First-principles data

cubic Cs<sub>2</sub>MoCl<sub>6</sub> (space group No. 225) by DFT (LDA) -> net magnetization 0.22 μB per atom
orthorhombic SnGeSi<sub>2</sub>O<sub>8</sub> (space group No. 47) by MACE-MPA-0 (machine-learned potential) -> mean atomic volume 9.6 Å³/atom
monoclinic HfTiNb<sub>2</sub>Si<sub>4</sub> (space group No. 6), ε<sub>biax</sub> = -0.75% in the (100) plane by rev-vdW-DF2 -> computed band gap 0.00 eV
orthorhombic Ti<sub>2</sub>SnO (space group No. 65) by TPSS -> average DOS within approximately ±0.2 eV of the Fermi level 0.385 states/eV per atom, mean magnitude of the group velocity on the Fermi surface 3.838 10⁵ m/s
hexagonal La2O3 (space group P-3m1), -1.6% biaxial strain in the (0001) plane by DFT-PBE -> computed band gap 3.94 eV; vs experiment: unstrained La2O3 (P-3m1): band gap = 6.0 eV (approximate)
tetragonal CaPd<sub>2</sub>As<sub>2</sub> (space group No. 139), ε<sub>biax</sub> = -1.5% in the (001) plane by DFT (r2SCAN) (remark: without LO-TO splitting) -> highest-frequency Γ mode without LO–TO splitting 241 cm⁻¹
wurtzite AlN (space group P63mc) by DFT-PBEsol (remark: without LO-TO splitting) -> highest-frequency Γ mode without LO–TO splitting 712 cm⁻¹; vs experiment: AlN (F-43m): highest zone-centre phonon = 646 cm⁻¹ (film, infrared spectroscopic ellipsometry)
monoclinic Al<sub>2</sub>PAs (space group No. 8) by PBE+D4 -> computed band gap 1.46 eV